Compound; Symmetry; System; Functional; Remark; Result; experiment
γ-gallium(II) selenide; #160; (0001)-plane biaxial strain: +2%; HSE06@PBE; -; calculated bandgap 1.11 eV; unstrained GaSe (R3m): band gap 2.01 eV (295 K, photoluminescence peak)
Sr2RhMnO6; #164; -; PBE+U; -; formation energy from the elements -2.24 eV/atom; -
Pd2Co3; R-3m; -; DFT-PBEsol; -; net magnetic moment μ 1.21 μ_B/atom; -
Fe3Ni3Si2; Pmmm; -2% biaxial strain in the (100) plane; DFT-PBE; -; net magnetic moment μ 0.81 μ_B/atom; -
zirconium(IV) chloride; #13; -; SevenNet-0+D3(BJ) (machine-learned potential); -; volume 26.9 Å³ per atom; volume 27.82 Å³/atom (diffraction)
PbSiP2; #156; (0001)-plane biaxial strain: -1.5%; PBE+D3(BJ); -; strain along the (0001) plane normal 0.302 %; -
NaLiMn4S8; F-43m; +1% biaxial strain in the (110) plane; DFT-PBEsol; doubtful; "N(E) within ~0.4 eV of E_F 0.497 states/eV per atom; spin polarization around the Fermi energy -83.22 %"; -
tetragonal zircon BVO; #141; -2.4% strain applied along the [110] axis; DFT-PBE; -; calculated minimum vertical band gap 2.632 eV; -
orthorhombic MgSiN2; Pna21; +2.4% uniaxial strain along [010], other dimensions held; DFT-PBEsol; -; "elastic strain energy 5.589 meV/atom; uniaxial stress (tension positive) 6.880 GPa"; -
PtPdAu2; P2/m; -; DFT-PBEsol; -; formation energy from the elements -0.02 eV/atom; -
cadmium diphosphide; #14; -; SevenNet-0+D3(BJ) (machine-learned potential); -; formation energy from the elements -0.08 eV/atom; -
InBN2; I-42d; -; PET-OMAD-S (machine-learned potential); -; formation energy from the elements -0.39 eV/atom; -
double perovskite K2LiScF6; -; pressurized to 6 GPa; DFT (r2SCAN); doubtful; harmonic average of the effective mass of holes over crystal directions 2.754 m₀; -
ReSSe; #164; (0001)-plane biaxial strain: +2%; r2SCAN+D3(BJ); -; "N(E) within ~0.2 eV of E_F 0.982 states/eV per atom; average of the two in-plane principal stresses (tension taken as positive) 1.053 GPa"; -
Pb2CrO4; #142; -; PBE+U; -; volume 14.3 Å³ per atom; -
NbTi3Si2Ge2; #47; -; PET-OMat-S (machine-learned potential); -; "polycrystalline shear modulus in the Voigt-Reuss-Hill approximation 41.12 GPa; modulus of elasticity (Hill average) 111.3 GPa"; -
delafossite CuInO2; R-3m; -3% biaxial strain in the (0001) plane; DFT-PBEsol; -; calculated bandgap 0.34 eV; -
yttrium orthoaluminate; #155; +2.4% strain applied along the [1-100] axis; DFT (r2SCAN); doubtful; harmonic average of the effective mass of holes over crystal directions 1.707 m₀; -
CoNiSi4; #123; -; DFT-PBEsol; -; volume 12.6 Å³ per atom; -
Mg3Na2P2S; #123; -; WC; -; calculated bandgap 0.00 eV; -
TaNb3P4; #5; -; DFT-PBE; doubtful: it includes the strain energy of another functional's geometry; formation energy from the elements -1.02 eV/atom; -
NaCa2Nb3O10; P4/mmm; -; DFT-PBEsol; doubtful; harmonic average of the effective mass of holes over crystal directions 2.342 m₀; -
TaRu3; #221; -; DFT-PBE; -; "N(E) within ~0.2 eV of E_F 1.090 states/eV per atom; average v_F 4.922 10⁵ m/s; polycrystalline shear modulus in the Voigt-Reuss-Hill approximation 133.8 GPa; modulus of elasticity (Hill average) 347.6 GPa; elastic stiffness c11 404.4 GPa; elastic stiffness c12 229.1 GPa"; -
half-Heusler TiFeSb; -; -; DFT-PBEsol; -; Debye temperature from elastic wave velocities 339.0 K; -